## Ta₂LaLuO₈ (P2, No. 3)
HSE06 results
theoretical E_g (direct): 5.700 eV

## BiLi₆AsO₈ (P2, No. 3)
TPSS results
theoretical E_g (direct): 2.157 eV

## YN (P6₃/mmc, No. 194), starting from the NiAs-type structure
GW (G0W0 from PBE) results
theoretical E_g (direct): 0.912 eV
experiment: YN (Fm-3m): smallest direct gap 1.45 eV (powder, optical absorption edge)

## LaYLu2O6 (Pm)
HSE06@PBE results
theoretical E_g (direct): 5.367 eV

## Tl₃SbCl₆ (Fm3̄m, No. 225), at a pressure of 6 GPa
HSEsol results
theoretical E_g (direct): 0.563 eV

## β-AlGaO₃ (C2/m, No. 12), uniaxially strained by +3% along [010], zero transverse strain
PBE results
theoretical E_g (direct): 2.924 eV
experiment: AlGaO3 (alloy, R-3c): band gap 6.45 eV (film, XPS energy-loss onset)

## TiSnO4 (Pnc2), -2.4% uniaxial strain along [010]
HSE03 results
theoretical E_g (direct): 4.186 eV

## Ge3Si2C (Imm2), at 10 GPa
GFN1-xTB (tight binding) results
remark: doubtful: the gap is so narrow that the bands may be crossed or inverted
theoretical E_g (direct): 0.290 eV

## Pb₂TeS (R3̄m, No. 166)
r2SCAN results
theoretical E_g (direct): 0.912 eV

## ZrSn₂S₆ (P3̄m1, No. 164)
PBE+D3(BJ) results
theoretical E_g (direct): 1.460 eV

## Lu2O2S (P-3m1)
GW (G0W0 from PBE) results
remark: doubtful
theoretical E_g (direct): 4.030 eV
experiment: band gap 4.48 eV (powder, diffuse reflectance)

## Ga₄SbP₃As₂ (Cm, No. 8)
HSE06@PBE results
theoretical E_g (direct): 0.908 eV